Calculated properties

Formula	Symmetry	Case	Theory	Remark	Result	observed
Cu3 Ga3 Ge4 Hg2 Te16	P$\bar{4}$, no. 81	-	DFT-r2SCAN	-	calculated bandgap energy 0.56 eV	-
V$_2$O$_5$ (divanadium pentoxide)	P4$_2$/mbc, no. 135	-	r2SCAN+rVV10	-	formation enthalpy -2.47 eV atom⁻¹	V2O5 (orthorhombic, Pmmn): formation enthalpy -1551 kJ/mol (298 K)
Ba2PdF6	Cmce	-	r2SCAN-L	-	average ¹⁹F NMR chemical shielding 406 ppm; range of ¹⁹F NMR shieldings across sites 396 ppm	-
Al4 As4 Cd1 S1	R3m, no. 160	-	DFT-r2SCAN	-	lattice contribution to the thermal conductivity at 300 K, maximized over direction (Boltzmann equation, r2SCAN functional) 25.34 W/m-K	-
La1 O5 S2 Ti2 Y1	I4mm, no. 107	gap: HSE06, wavelength: 589, thickness: 500	r2SCAN with independent particles and HSE06's gap	-	difference in optical absorption threshold between polarizations 0.03 eV; absorption coefficient at 589 nm 0.13 per μm; theoretical maximum solar cell efficiency for a film 500 nm thick 7.4 %; high-frequency dielectric constant ε$_∞$ in the independent-particle approximation 5.69	-
Al1 Li1 S4 Zn2	I$\bar{4}$, no. 82	-	DFT-HSE06	-	net magnetization 0.00 μ_B/atom	-
Ca6La6ScAl12Hf6SbO48	R-3	(11-20) surface	DFT-r2SCAN	may be polar	surface energy per unit area 1.70 J m-2	-
Ba3 Ca12 Nb16 O48 Rb1	Fm$\bar{3}$, no. 202	pH: 7	a Pourbaix diagram (r2SCAN, with tabulated energies of ions and oxides)	-	aqueous decomposition free energy ΔG$_{pbx}$ at 1.23 V and pH 7 0.47 eV atom⁻¹; atomic fraction lost to dissolution or gas evolution at pH 7 and 1.23 V (excluding O and H) 25 %; volume ratio of oxygen-containing solid products to the parent phase at pH 7 and 1.23 V 0.9	-